PBEsol run on WTaCN (space group P-6m2) finished: density of states within about 0.4 eV of the Fermi level = 0.200 states/eV per atom
LDA run on La6CaTe8 (space group I4/mmm), neutral vacant Te site (5-fold site), cell size N_atoms = 30 finished: density of states within about 0.4 eV of the Fermi level = 0.481 states/eV per atom
PBEsol run on CuPt6Sb (space group P4/mmm), Zn incorporated on the Pt sublattice (next to 4 Cu and 8 Pt), 1-in-24 replacement finished: substitution energy = -0.84 eV
r²SCAN run on Pb3S2Se (space group Immm), (100) slab, 10.5 Å slab finished: mean distance to the nearest neighbour = 2.872 Å, distance between the film's outermost nuclei = 8.565 Å, shortest distance between two atoms = 2.803 Å
r²SCAN run on PdRh2Y5 (space group Fmmm), neutral Rh on the Y site (9-fold site), cell size N_atoms = 32 finished: density of states within about 0.4 eV of the Fermi level = 0.752 states/eV per atom
HSE06 run on M-YTaO4 (space group C2/c), Bi substituting for Ta, 1 in 4 finished: calculated widest gap near the Fermi level = 3.822 eV, calculated gap between filled and empty levels = 3.822 eV; vs experimental value: undoped YTaO4 (C2/c): band gap = 5.0 eV (transmittance)
r²SCAN run on InAlW2O8 (space group C2/c) finished: density of states within about 0.4 eV of the Fermi level = 0.401 states/eV per atom, energy of mixing from WAlO4 and WInO4 in the I41/a structure = 22.37 meV/atom
r²SCAN run on RuSb (space group Pnma), (010) slab, 3.8 Å slab finished: calculated band gap = 0.00 eV; vs experimental value: bulk RuSb (Pnma): band gap = 0 eV (a metal, no gap)
r²SCAN run on Ir5Ru4V4 (space group I4/m), (101) slab, 10.5 Å slab finished: surface energy = 3.18 J/m2
MACE-MPA-0 (machine-learned potential) run on AuSn2Bi (space group R3m) finished: elastic constant C44 = 16.51 GPa, Poisson's ratio (Hill average) = 0.410, longitudinal speed of sound in a polycrystal = 2.575 km/s, transverse speed of sound in a polycrystal = 1.004 km/s, elastic Debye temperature = 111.6 K
PBEsol run on BiRhS2 (space group R-3m), Se incorporated on the S sublattice, 1-in-14 replacement finished: substitution energy = 0.31 eV
N12 run on PtWNb14 (space group Cmmm), neutral interstitial C, cell size N_atoms = 32 finished: density of states within about 0.4 eV of the Fermi level = 0.956 states/eV per atom
r²SCAN run on InIr2Sc4 (space group R-3m) finished: density of states within about 0.4 eV of the Fermi level = 0.527 states/eV per atom
HSE06 run on SnFr2I4 (space group I4/mmm), (100) slab, 12.3 Å slab finished: calculated band gap = 1.83 eV
r²SCAN run on Y2Mg (space group P4/mmm), Zr incorporated on the Y sublattice (13-fold site), 1-in-16 replacement finished: density of states within about 0.4 eV of the Fermi level = 1.191 states/eV per atom
SOGGA run on Ag4Pt (space group I4/m) (remark: doubtful: it includes the strain energy of another functional's geometry) finished: energy of formation = 0.03 eV/atom
PBEsol run on SrOsO3 (space group C2/m), (001) surface, 8.2 Å film finished: surface energy = 0.96 J/m2
SOGGA11 run on Y2Sc2In3N7 (space group C2/m), neutral Y vacancy, 42-atom cell (remark: doubtful: the moment doesn't fit the electron count, so bands are partly filled on this k-mesh) finished: calculated widest gap near the Fermi level = 1.202 eV, calculated gap between filled and empty levels = 0.000 eV
GAM run on LiCa2NSe (space group P4/mmm), C substituting for N, 1 in 8 finished: calculated gap between filled and empty levels = 0.000 eV
r²SCAN run on Ta2TiFe3As3 (space group Amm2) (remark: doubtful: it relaxed to a cell whose proportions differ from the given one's by over 8%) finished: volume = 14.2 Å³/atom
r²SCAN run on La3FeC3 (space group Cmcm), (010) surface, 10.6 Å film (remark: doubtful) finished: work function = 2.37 eV
LDA run on Cu2MoSe4 (space group P-42m) finished: hole mass (harmonic mean over directions) = 1.008 m_e
PBEsol run on Bi2Rh (space group P-1) finished: density of states within about 0.4 eV of the Fermi level = 0.349 states/eV per atom
HISS+SOC run on Ac2CsF7 (space group Cmmm), (100) slab, 15.5 Å slab finished: calculated band gap = 8.10 eV
r²SCAN0 run on Ge3SiC4 (space group P-6m2), neutral interstitial Ge, cell size N_atoms = 32 (remark: doubtful: the moment doesn't fit the electron count, so bands are partly filled on this k-mesh) finished: net spin moment of the cell = 1 μB, largest spin moment on one atom = 0.289 μB
HSE06 run on Te (space group P212121), (010) slab, 12.7 Å slab finished: calculated smallest direct gap = 1.048 eV; vs experimental value: bulk Te (P3221): band gap = 0.33 eV
HSE06 run on Pb4S3Te (space group Amm2), neutral vacant Pb site (site 1 of 3), cell size N_atoms = 32 finished: calculated widest gap near the Fermi level = 1.026 eV, calculated gap between filled and empty levels = 0.000 eV
HSE06 run on Ir2CoNi (space group I4/mmm), Zn substituting for Ni, 1 in 8 finished: density of states within about 0.4 eV of the Fermi level = 0.429 states/eV per atom, spin polarisation near the Fermi level = -32.10 %, largest spin moment on one atom = 2.451 μB
r²SCAN run on KBa3Ru2O9 (space group P-3m1), C substituting for O (5-fold site), 1 in 18 (remark: not the ground state) finished: density of states within about 0.4 eV of the Fermi level = 0.264 states/eV per atom, spin polarisation near the Fermi level = 92.68 %, net spin moment of the cell = 8 μB, largest spin moment on one atom = 1.370 μB
SevenNet-l3i5 (machine-learned potential) run on CdZnCsBO3Cl2 (space group R3) finished: volume = 26.2 Å³/atom
SOGGA run on wurtzite CdTe (space group P63mc), Si incorporated on the Te sublattice, 1-in-18 replacement finished: calculated widest gap near the Fermi level = 0.480 eV, calculated gap between filled and empty levels = 0.000 eV; vs experimental value: CdTe (P63mc): band gap = 1.47 eV (film, UV-Vis absorption)
HSE06 run on HgBeS2 (space group R3m), (11-20) slab, 5.6 Å slab finished: ionization energy = 6.51 eV